PdGa5 [I4/mcm], neutral N interstitial, 24-atom cell, Pd-rich by GGA-PBE (remark: doubtful: it includes the strain energy of another functional's geometry) => defect formation enthalpy ΔH<sub>f</sub> 1.1 eV
H<sub>4</sub>FeO<sub>2</sub>Cl<sub>2</sub> [C2/m, #12], neutral V<sub>Fe</sub>, 36 atoms/cell by GGA-PBE => maximum atomic displacement in the host lattice 0.650 Å
tetragonal HfO<sub>2</sub> by r²SCAN => volume per atom 11 Å³ per atom; vs expt.: HfO2 (P21/c): volume = 11.53 Å³/atom (diffraction)
CoNi<sub>3</sub>Si<sub>4</sub> [R3, #146], Ga<sub>Si</sub> (next to 1 Co, 6 Ni and 6 Si), 1 in every 16 substituted by MACE-MPA-0 (machine-learned potential) => ΔE<sub>sub</sub> 0.1 eV
NbMoW<sub>2</sub>Se<sub>8</sub> [Pmm2, #25] by r²SCAN (remark: doubtful: it includes the strain energy of another functional's geometry) => E<sub>form</sub> -0.7 eV/atom
WMo<sub>3</sub>S<sub>8</sub> [Cm, #8], nanosheet, thickness of 2 layers by r²SCAN+D3(BJ) => direction-averaged hole mass m<sub>h</sub> (harmonic mean) 1.032 mₑ
SnGe<sub>3</sub> [P3m1, #156] by LDA (remark: doubtful) => average DOS within approximately ±0.4 eV of the Fermi level 0.143 states/eV per atom
NiSi [Pmmn, #59], Au<sub>Ni</sub>, 1 in every 16 substituted by r²SCAN+SOC => average DOS within approximately ±0.4 eV of the Fermi level 0.318 states/eV per atom
antifluorite Mg<sub>2</sub>Ge [Fm-3m, #225] by r²SCAN => E<sub>form</sub> -0.4 eV/atom; vs expt.: formation enthalpy = -103 kJ/mol (least negative of the published measurements)
ZnO [F-43m], (110) surface, 11.3 Å film by PBE0@PBE => computed bandgap energy 3.4 eV; vs expt.: bulk ZnO (zinc blende, F-43m): band gap = 3.27 eV
Zn<sub>3</sub>SSe<sub>2</sub> [Cmc2<sub>1</sub>, #36] by r²SCAN => E<sub>form</sub> -0.9 eV/atom
rhombohedral LaGaO<sub>3</sub>, neutral V<sub>La</sub>, 30-atom cell, chemical potentials of the pure elements by PET-OMat-S (machine-learned potential) => defect formation enthalpy ΔH<sub>f</sub> 12.1 eV
WP, (100)-cut slab, ≈8 Å thick, P → Bi substitution at the outermost P sites by GGA-PBEsol => work function φ 4.4 eV
Ga4AlP5 [Imm2], (100) surface, 3.9 Å film by GGA-PBEsol => computed lowest direct bandgap 1.977 eV
InGaScN3 [P21] by LDA => mean separation ⟨d⟩ between scandium and its 4 closest neighbors 2.078 Å
HfZrSi<sub>2</sub>O<sub>8</sub> [I-4, #82], In<sub>Si</sub> (site 1 of 2), 1 in every 4 substituted by LAK => computed widest DOS gap near the Fermi level E<sub>F</sub> 4.730 eV, computed gap between the highest occupied and lowest unoccupied levels 0.000 eV
dhcp Al [P63/mmc] by GGA-PBE => average DOS within approximately ±0.4 eV of the Fermi level 0.405 states/eV per atom
HfTa<sub>2</sub>Mo<sub>2</sub>C<sub>5</sub> [C2/m, #12], neutral C<sub>i</sub>, 30-atom cell, chemical potentials of the pure elements by GGA-PBE => defect formation enthalpy ΔH<sub>f</sub> 4.3 eV
TaNbCN [P3m1], neutral N-on-C antisite, 36-atom cell, from the pure elements by PET-MAD-S 1.6 (machine-learned potential) => defect formation enthalpy ΔH<sub>f</sub> -2.3 eV
CoCu [P-6m2] by MEAM (force field) => volume per atom 12 Å³ per atom
BeZnO2 [P3m1], Cu substituting for Be, 1 in 9 by PET-OMat-S (machine-learned potential) => ΔE<sub>sub</sub> 4.3 eV
Bi<sub>2</sub>InSb<sub>3</sub>Te<sub>9</sub> [Cm, #8], nanosheet, 1-layer slab by PET-OMAD-S+D3(BJ) (machine-learned potential) => energy of cleavage 0.8 J/m^2
(010)-oriented TiMoP<sub>2</sub> surface [Imm2, #44], slab thickness = 8.2 Å by GGA-PBEsol => work function φ 4.6 eV
Hg<sub>2</sub>Zn<sub>3</sub>Te<sub>2</sub>SSe<sub>2</sub> [Cm, #8] by r²SCAN (remark: doubtful: it includes the strain energy of another functional's geometry) => alloy formation enthalpy from the R3m parent compounds Hg<sub>2</sub>Zn<sub>3</sub>S<sub>3</sub>Se<sub>2</sub> and Hg<sub>2</sub>Zn<sub>3</sub>Te<sub>3</sub>Se<sub>2</sub> 16.54 meV atom⁻¹